Computed values

crystal; symmetry; case; functional; remark; enthalpy of formation [eV atom⁻¹]; expt.
BaCaZn; P4/mmm; -; PBEsol; -; -0.11; -
Pt₂Cu; No. 62; -; HSE06; doubtful: it includes the strain energy of another functional's geometry; -0.17; -
CoPt₄Ni₄; No. 139; -; HSE06; doubtful: it includes the strain energy of another functional's geometry; -0.29; -
Ba₄Zn₃F₁₄; No. 189; -; r²SCAN; -; -3.52; -
In3GaAs2SbP; C2; -; MACE-MPA-0 (machine-learned potential); -; -0.22; -
PdPtGe; P4/nmm; -; r²SCAN; -; -0.47; -
Ti₄CrWGa₄; No. 83; -; TM; -; -0.36; -
Zn2SnSe2S2; P2; -; PBEsol+D3; doubtful: it includes the strain energy of another functional's geometry; -0.57; -
Ca₃Ag₂; No. 127; -; HSE06; doubtful: it includes the strain energy of another functional's geometry; -0.24; -
Au₅Ag; No. 65; -; r²SCAN; -; -0.04; -
Sc₄Cu₃AgO₈; No. 166; -; HSE06; -; -2.53; -
SrLaAgS₂Te; No. 63; -; PET-OMat-S (machine-learned potential); -; -1.51; -
Pd₄Si; No. 125; -; MS-B86bl; doubtful: it includes the strain energy of another functional's geometry; -0.46; -
YSc2GaO; Cmcm; -; HSE06; -; -1.52; -
MgNi₆In₅; No. 12; -; r²SCAN; -; -0.14; -
HfNbIn; No. 107; -; OFR2; doubtful: it includes the strain energy of another functional's geometry; -0.07; -
LuPo; No. 225; -; r²SCAN+SOC; doubtful: it includes the strain energy of another functional's geometry; -0.68; -
HfTi3Ni4Ga2Bi2; C2; -; SevenNet-l3i5 (machine-learned potential); -; -0.41; -
VTaCSe2; P3m1; sheet, 1 layer; LDA; doubtful: it includes the strain energy of another functional's geometry; -0.74; -
CsFeF₄; No. 129; -; PBEsol; not the ground state; -2.41; -
La₆BiSbO₆; No. 8; -; TM; doubtful: it includes the strain energy of another functional's geometry; -2.88; -
Hf₄V₃Fe₃W₂; No. 166; -; MACE-MPA-0 (machine-learned potential); -; -0.14; -
Cs₃KNiO₄; No. 8; -; LDA; doubtful: it includes the strain energy of another functional's geometry; -1.45; -
Ba3Lu4O9; R32; -; BEEF-vdW; doubtful: it includes the strain energy of another functional's geometry; -3.28; -
AgNCS; No. 11; -; r²SCAN; doubtful: it includes the strain energy of another functional's geometry; 0.22; AgNCS (C2/c): formation enthalpy = 0.228 eV/atom (298 K)
HfTa4Nb5; P4/mmm; -; r²SCAN+SOC; doubtful: it includes the strain energy of another functional's geometry; 0.03; -
SrAgBi; F-43m; -; LDA; doubtful: it includes the strain energy of another functional's geometry; -0.58; -
PdAu₂Sn₄; No. 12; -; r²SCAN+SOC; doubtful: it includes the strain energy of another functional's geometry; -0.24; -
MgRuGa; I4mm; -; PBEsol; -; -0.22; -
MgO₂; No. 205; -; LDA; doubtful: it includes the strain energy of another functional's geometry; -2.04; formation enthalpy = -148.9 kcal/mol (298 K)
Co3NiGe8; C2; -; PBEsol; -; -0.23; -
LiNbO3-type ZnSnO₃; No. 161; -; r²SCAN; -; -1.74; -